First-principles data

[WC] HfZr2N3 [P2/m]: density of states within about 0.4 eV of the Fermi level = 0.306 states/eV per atom
[DFT-PBEsol] Al2O3 [Cmc21] (remark: without LO-TO splitting): top optical phonon = 1036 cm⁻¹ [observed: Al2O3 (corundum, R-3c): highest zone-centre phonon = 751 cm⁻¹ (ceramic, Raman backscattering)]
[DFT-PBE] K₂Na₃Ag₃Se₄ [Cm], ε_biax = +2% in the (001) plane, all other strains zero (remark: doubtful): hole mass (harmonic mean over directions) = 0.826 m_e
[SevenNet-l3i5 (machine-learned potential)] Ba₂Bi₂O₅ [P2₁/c]: volume = 20.0 Å³ per atom